Calculated properties

When tetragonal MgPbO2 (#129) (+1.6% [001] uniaxial strain, lateral dimensions fixed) is calculated with GW (G0W0 from PBE), the computed direct gap E_g,dir is 2.773 eV.
When tetragonal SnF4 (#139) (under 2 GPa) is calculated with HSE06@PBE, the computed direct gap E_g,dir is 5.733 eV.
We ran DFT (r2SCAN) on orthorhombic W2CoPt (#25) (under 8 GPa) and found that its computed band gap E_g is 0.00 eV.
When Sc2PBr3 (P4/mmm) is calculated with BLYP, the incompressibility is 51 GPa.
We ran PBE0 on trigonal SnPtS4 (#156) ((0001)-plane biaxial strain: +1.6%, cell clamped out of plane) and found that its computed direct gap E_g,dir is 2.842 eV.
When trigonal GeBi2In2Te7 (#164) is calculated with DFT-LDA (remark: doubtful: it includes the strain energy of another functional's geometry), the enthalpy of formation is -0.14 eV/atom.
We ran DFT (PBEsol) on PbZr3O4F6 (Fm-3m) and found that its atomic volume is 11.6 Å³/atom.
When cubic perovskite RbMnF3 ((001) plane strained biaxially by -2%) is calculated with DFT (PBEsol), the maximum local spin moment is 4.049 μ_B, the strain energy is 5.254 meV atom⁻¹ and the ⟨σ_∥⟩ (tension positive) is -2.830 GPa.
When brannerite-type CdV2O6 (#12) ((010) plane strained biaxially by +2%) is calculated with AM05, the m_h* (harmonic average over directions) is 1.194 m₀, the strain energy is 3.580 meV atom⁻¹ and the ⟨σ_∥⟩ (tension positive) is 2.192 GPa.
When cubic Tl2LiScF6 (#225) (under 6 GPa) is calculated with DFT (PBE), the atomic volume is 13.7 Å³/atom.
We ran DFT-LDA on CuAu-ordered InGaP2 (#115) and found that its elastic constant C33 is 116.7 GPa, its elastic constant C44 is 54.11 GPa, its Poisson's ratio ν_H in the Hill approximation is 0.268, its estimated Vickers hardness (empirical correlation) is 6.374 GPa, its longitudinal acoustic velocity (polycrystalline average) is 5.405 km/s and its S-wave velocity of the polycrystalline material is 3.043 km/s.
When WMoRu6 (P-6m2) (-4.5% biaxial strain in the (11-20) plane) is calculated with MACE-MPA-0 (machine-learned potential), the atomic volume is 13.9 Å³/atom.
We ran DFT (PBE) on La2Co3 (Cmce) (+1% uniaxial strain along [100]) and found that its magnetization M is 0.38 Bohr magnetons per atom.
We ran DFT (PBE) on orthorhombic GeSb2STe3 (#44) and found that its a is 5.948 Å, its b lattice parameter is 6.054 Å, its unit-cell parameter c is 12.19 Å, its D_calc is 5.532 g/cm^3 and its average nearest-neighbor distance is 2.723 Å.
We ran DFT (PBEsol) on GaAlAs2 (P3m1) and found that its enthalpy of formation is -0.37 eV/atom.
When monoclinic MgHgSe10 (#12) is calculated with SCAN, the D(E) averaged from about 0.4 eV below to about 0.4 eV above E_F is 0.198 states/eV per atom.
We ran PBE+U on monoclinic Na3AgFeO3 (#9) and found that its magnetization M is 0.50 Bohr magnetons per atom.
When unstrained BiAlO3 (perovskite, R3c) is measured, the density is 8.201 g/cm³ (from unit-cell volume). We ran DFT (PBE) on rhombohedral BiAlO3 (#160) (ε_[11-20] = -0.75%, uniaxial) and found that its unit-cell parameter c is 6.793 Å, its D_calc is 8.233 g/cm^3, its average nearest-neighbor distance is 1.958 Å, its distance from bismuth to the closest atom in its first coordination shell is 2.284 Å, its maximum first-shell bond length around bismuth is 2.303 Å and its ⟨ε_⊥⟩ is 0.257 %.
Measurements on Si (Fd-3m) find a volume of 20.02 Å³/atom (diffraction). We ran GFN1-xTB (tight binding) on hexagonal diamond Si (#194) and found that its atomic volume is 22.0 Å³/atom.
We ran PET-OMAD-S (machine-learned potential) on tetragonal In3GaSe4 (#97) (remark: without LO-TO splitting) and found that its ω_max(Γ) is 232 1/cm.
When In4AsPN2 (P-42m) is calculated with vdW-DF-cx, the computed band gap E_g is 0.00 eV.
We ran mBJ on rhombohedral Al4As3Sb (#160) and found that its average electron effective mass is 0.37 m₀.
We ran DFT (PBEsol) on α-Ag3VO4 ((001)-plane biaxial strain: -2.25%, cell clamped out of plane) and found that its minimum optical phonon frequency ω_min at the Γ point (imaginary modes negative) is 43.27 1/cm.
We ran DFT (PBE) on orthorhombic La2Ti2O7 (#36) ((001)-plane biaxial strain: -2.25%, cell clamped out of plane) and found that its average nearest-neighbor distance is 1.963 Å, its distance from lanthanum to the closest atom in its first coordination shell is 2.383 Å and its maximum first-shell bond length around lanthanum is 2.811 Å.